Calculated properties

We ran r2SCAN+rVV10 on Sr₂GeTe₂S₂ (P2₁/m) (300 K) and found that its median mean free path of heat carriers is 12 nm, its median heat-carrier speed is 1.8 km/s and its median lifetime of heat-carrying phonons is 5.8 ps.
We ran r²SCAN on Mg₃InGaO₆ (R3m) and found that its rms atomic displacement of magnesium per Cartesian direction at 0 K is 0.049 Å, its rms atomic displacement of indium per Cartesian direction at 0 K is 0.033 Å, its rms atomic displacement of gallium per Cartesian direction at 0 K is 0.035 Å and its rms atomic displacement of oxygen per Cartesian direction at 0 K is 0.053 Å.
We ran r2SCAN+rVV10 on BaCaMgP₂ (Cmc2₁) and found that its closest Mg–P contact distance is 2.56 Å, its closest Ca–P contact distance is 2.88 Å and its closest Ba–P contact distance is 3.26 Å.
We ran r2SCAN+U on Y₃Fe₂Al₃O₁₂ garnet (600 K) and found that its lattice component of thermal conductivity (κl) is 3.7 W/m-K, its isotopically pure lattice thermal conductivity is 4.0 W/m-K, its lattice contribution to the thermal conductivity with 100 nm grains is 2.9 W/m-K, its phonon thermal diffusivity is 1.1 mm²/s, its volumetric heat capacity at constant volume is 3.33 MJ/(m³ K) and its heat-capacity-weighted anharmonic linewidth (% of frequency) is 3.5.
When NaLi₂Sb (Fm-3m) is calculated with r²SCAN, the centre of the most intense infrared absorption band is 138 1/cm, the integrated IR intensity (strongest peak) is 569 km/mol, the total infrared absorption intensity is 1000 km/mol and the maximum polar-mode LO frequency ωLO is 310 1/cm.
When AgZn2InS4 (I-42m) (at 300 K) is calculated with r²SCAN, the cutoff frequency for 50% of the phonon heat transport in 100 nm grains is 56 1/cm and the cutoff frequency for 90% of the phonon heat transport in 100 nm grains is 129 1/cm.
We ran HSE06 + SOC on p-type conduction in SrSi₂O₅ (Cmce) and found that its Seebeck coefficient (1e+18 cm⁻³ doping, 300 K) is 651 μV K⁻¹, its Seebeck coefficient (1e+19 cm⁻³ doping, 300 K) is 453 μV K⁻¹, its Seebeck coefficient (1e+20 cm⁻³ doping, 300 K) is 257 μV K⁻¹ and its Seebeck coefficient (1e+21 cm⁻³ doping, 300 K) is 77 μV K⁻¹.
We ran r²SCAN on CoGaV3Se8 (R3m) (at 300 K) and found that its 50% quantile of the κL-weighted phonon frequency distribution is 43 1/cm and its 90% quantile of the κL-weighted phonon frequency distribution is 70 1/cm.
We ran r²SCAN on As₂Te₂O₉ (Cc) and found that its largest linear electro-optic coefficient is 5.33 pm/V, its largest product of the cubed refractive index and the Pockels coefficient is 39.4 pm/V and its maximum n³r/ε with ε along the applied field is 2.51 pm/V.
We ran HSE06 + SOC on electrons in the conduction band of Cd₂OS (Cm) and found that its Seebeck coefficient (1e+18 cm⁻³ doping, 600 K) is -348 μV K⁻¹, its Seebeck coefficient (1e+19 cm⁻³ doping, 600 K) is -166 μV K⁻¹ and its Seebeck coefficient (1e+20 cm⁻³ doping, 600 K) is -52 μV K⁻¹.
In experiments on Lu2MnS4 (Fd-3m), the volume is 23.26 Å³/atom (diffraction). We ran r²SCAN on spinel Lu₂MnS₄ and found that its mean atomic volume is 23.1 Å^3/atom.
When LuCuS₂ (P3m1) is calculated with r²SCAN, the centre of the most intense infrared absorption band is 205 1/cm, the integrated IR intensity (strongest peak) is 921 km/mol, the total infrared absorption intensity is 1208 km/mol and the maximum polar-mode LO frequency ωLO is 360 1/cm.